Q: What does r²SCAN give for V3Ni9Cu2Zn2 (P21/m)?
A: The mean atomic volume is 11 A^3/atom.

Task: estimate the HSE06 result for ZnZrSe₂S (P3̄m1, no. 164).
Answer: calculated minimum direct band gap 1.91 eV and calculated energy gap including spin-orbit interaction 1.13 eV

Q: What does r²SCAN give for HfW₂N₄ (Pbcn, no. 60)?
A: The ΔHf is -1.1 eV/atom.

Q: What does HSE06 give for LaBiOS₂ (C2/m, no. 12)?
A: The calculated minimum direct band gap is 1.29 eV.
Measurements on LaBiOS2 (tetragonal layered, CeOBiS2 type, P4/nmm) find a band gap of 1.0 eV (powder, diffuse reflectance).

Task: estimate the r2SCAN+rVV10 result for SnGe₆ (R3̄, no. 148).
Answer: modulus of rigidity (G) 48 GPa and modulus of elasticity 117 GPa

Q: What does HSE06 give for GeSi₂O₆ (C2/c, no. 15)?
A: The net magnetization is 0.0 μB/atom.

Task: estimate the r2SCAN+U+rVV10 result for CuReO₄ (copper(I) perrhenate) (P1̄, no. 2).
Answer: bulk modulus B 44 GPa
When CuReO4 (I41cd) is measured, the bulk modulus is 26 GPa (295 K, synchrotron X-ray diffraction in a diamond anvil cell with helium).

Q: What does r²SCAN give for Y₁₅Al₄N₁₂ (P6₃/m, no. 176)?
A: The theoretical density is 5.21 g/cc, the E_compound − E_competing phases is 66 meV atom⁻¹, the cohesion energy is 5.89 eV/atom and the D(EF) is 0.17 per eV per atom.

Task: estimate the r²SCAN result for Li₂Ag₈Pb₅Mg₅S₂₀(120) surface (I4̄, no. 82).
Answer: ionization potential (IP) 5.5 eV

Q: What does r²SCAN give for CsHf₂Te₃ (P6̄m2, no. 187)?
A: The bulk modulus B is 41 GPa.

Q: What does HSE06 give for Lu2IrO6 (P42/mnm)?
A: The calculated band gap is 1.7 eV.

Q: What does r2SCAN+rVV10 give for KHf12B16Bi7 (Pm)?
A: The mean atomic volume is 16 A^3/atom.

Q: What does r²SCAN give for CsTa₁₈Nb₄S₄ (P4/mmm, no. 123)?
A: The ΔHf is -0.4 eV/atom.

Task: estimate the r2SCAN+rVV10, without spin-orbit coupling, over all directions result for ilmenite-type LiAsO3 (R-3).
Answer: electron band mass 0.56 m_e

Q: What does BEEF-vdW give for CaPd₆Ag (P4/mmm, no. 123)?
A: The net magnetization is 0.0 μB/atom.

Task: estimate the r²SCAN result for CsBaSiTe₃(331̄) surface (C2/m, no. 12).
Answer: surface formation energy 0.3 J m⁻²

Task: estimate the r²SCAN result for RaBaGaTaO₆ (F4̄3m, no. 216).
Answer: net magnetization 0.0 μB/atom

Task: estimate the r²SCAN result for interstitial H in KAu₄In₆ (P6̄m2, no. 187) (remark: in a cell of 22 atoms).
Answer: single-atom hydrogen binding energy in the host -0.57 eV and volume occupied by a single inserted H atom 7.1 Å³

Task: estimate the r²SCAN result for TaNb₂MoIr₂Pt₆ (Pmm2, no. 25).
Answer: ΔHf -0.6 eV/atom

Task: estimate the r²SCAN result for the (010) surface of Sr26Zn12HfO40 (Cm).
Answer: surface formation energy 0.7 J m⁻²

Task: estimate the r²SCAN result for BeB₁₂H₁₂ (I4/mcm, no. 140).
Answer: theoretical density 0.84 g/cc, E_compound − E_competing phases -99 meV atom⁻¹ and cohesion energy 4.45 eV/atom

Task: estimate the r2SCAN+rVV10 result for NaMg₂GaTe₄(201) surface (C2/m, no. 12).
Answer: surface formation energy 0.3 J m⁻²

Q: What does r2SCAN+rVV10 give for AgHgCdInSe₄ (I4̄, no. 82)?
A: The mean atomic volume is 28 A^3/atom.

Task: estimate the r²SCAN result for InVO₂(001) surface (C2/m, no. 12).
Answer: E_vac − EF 3.5 eV